r²SCAN predicts that tetragonal Mg2SiS4 (I-42m) has a density of 2.076 g/cm³, a mean distance to the nearest neighbour of 2.222 Å, a lattice constant a of 5.916 Å, a lattice constant c of 9.369 Å and a mean distance from the Mg site to its 4 nearest neighbours of 2.458 Å.
LAK gives tetragonal Sr2RbCsAs2 (P4mm) a hole mass (harmonic mean over directions) of 0.836 m_e.
GGA-PBEsol gives tetragonal LuYO2H2 (P-4m2) a calculated smallest direct gap of 3.657 eV.
AM05 predicts that cubic SnAl2In (Fm-3m) (same cell size and shape as InGa2Sn) (remark: doubtful) has a density of states within about 0.2 eV of the Fermi level of 0.454 states/eV per atom and a mean Fermi velocity of 11.91 10⁵ m/s.
r²SCAN gives tetragonal Ti3Ge (I4/mmm) a formation energy of -0.4 eV/atom.
GGA-PBEsol gives KLiCdO2 (P3m1) a bulk modulus of 63 GPa.
r²SCAN predicts that monoclinic Pt10TaHf (C2/m) has a volume of 16 Å³/atom.
r²SCAN gives CdHgC4N4Se4 (I-4) a volume of 23 Å³/atom. When it is measured, the volume is 21.87 Å³/atom (291 K, diffraction).
vdW-DF3-opt1 predicts that monoclinic Ag4SiGeSe2S4 (Cm) (remark: doubtful: it includes the strain energy of another functional's geometry) has an energy of mixing from Ag4SiGeSe6 and Ag4SiGeS6 in the Cm structure of -13.29 meV/atom.
r²SCAN-L predicts that tetragonal Ni2HfSi2 (I4/mmm) (at 10 GPa) has a density of states within about 0.2 eV of the Fermi level of 0.520 states/eV per atom.
r²SCAN gives cubic CdFrCl3 (Pm-3m) (remark: doubtful) a hole mass (harmonic mean over directions) of 0.643 m_e.
PET-OMAD-S (machine-learned potential) gives CrVO4-type indium orthophosphate (remark: without LO-TO splitting) a highest zone-center phonon frequency of 1128 cm-1.